Simulation summary

Formula, Space group, Theory, Result, experiment
FeTaSe3, Cmc2_1, r2SCAN+rVV10, maximum sphere-projected spin moment 2.80 μB; ΔE (lowest non-altermagnetic order minus lowest altermagnetic order) -67 meV per magnetic atom, -
MnAlF5, C2/c, r2SCAN+U, maximum sphere-projected spin moment 4.20 μB, "MnAlF5 (phase not stated): ordered moment 4.05 μB (for Mn, 1.2 K)"
Sr3MgRu2O9, P-3m1, r2SCAN, maximum sphere-projected spin moment 1.39 μB, -
Hf3FeSi3, C2/m, r2SCAN, maximum sphere-projected spin moment 1.46 μB, -
BaFe2(PO4)2, P1, r2SCAN+U, maximum sphere-projected spin moment 3.47 μB, "BaFe2(PO4)2 (R-3): ordered moment 5 μB (for Fe, powder neutron diffraction)"
Ta6FeRu, I4/mmm, r2SCAN, maximum sphere-projected spin moment 1.91 μB, -
Fe2P2O7, C2/m, r2SCAN+U, maximum sphere-projected spin moment 3.32 μB, -
La3ZnSi3, Imm2, r2SCAN, maximum sphere-projected spin moment 0.20 μB, -
Ce3CuS6, Cmc2_1, r2SCAN, maximum sphere-projected spin moment 0.58 μB; average spin splitting in the highest 1 eV of occupied states 0.003 eV; mean spin-splitting energy over the first 1 eV of the unoccupied bands 0.004 eV; ΔE (lowest non-altermagnetic order minus lowest altermagnetic order) 0.0 meV per magnetic atom, -
MnC6H2O4N2·2H2O, P-1, r2SCAN+rVV10, maximum sphere-projected spin moment 4.20 μB, -
BaAgFeF7, Cc, r2SCAN+U, maximum sphere-projected spin moment 4.03 μB; ΔE (lowest non-altermagnetic order minus lowest altermagnetic order) -3.4 meV per magnetic atom, -
Ta2VTe6, C2/m, r2SCAN+rVV10, maximum sphere-projected spin moment 2.12 μB, -
Ag2CuF6, P2_1/c, r2SCAN+U, maximum sphere-projected spin moment 0.79 μB; ΔE (lowest non-altermagnetic order minus lowest altermagnetic order) -2.5 meV per magnetic atom, -
Cs2WBr4F2, C2/m, r2SCAN+U+rVV10, maximum sphere-projected spin moment 0.87 μB, -
Ca2MnPt2, Immm, r2SCAN, maximum sphere-projected spin moment 4.08 μB, -
YCr2SiC, Cmcm, r2SCAN, maximum sphere-projected spin moment 1.86 μB; ΔE (lowest non-altermagnetic order minus lowest altermagnetic order) -196 meV per magnetic atom, -
C10H8MnN6O4S2, P-1, r2SCAN+rVV10, maximum sphere-projected spin moment 3.94 μB, -
AlRu2O6, P321, r2SCAN, maximum sphere-projected spin moment 1.23 μB, -
Li5Mn2Fe3O10, P-1, r2SCAN+U, maximum sphere-projected spin moment 3.97 μB, -
Tl4CeBi3S8, R-3m, r2SCAN+rVV10, maximum sphere-projected spin moment 0.97 μB, -
Sr4V3O10, Immm, r2SCAN+U, maximum sphere-projected spin moment 1.01 μB, -
Fr2ReCl6, Fm-3m, r2SCAN+rVV10, maximum sphere-projected spin moment 1.83 μB, -
La3FeC4, C2/m, r2SCAN, maximum sphere-projected spin moment 1.17 μB, -
ZnVP2O7, P2_1/c, r2SCAN+U, maximum sphere-projected spin moment 2.27 μB; ΔE (lowest non-altermagnetic order minus lowest altermagnetic order) -4.2 meV per magnetic atom, -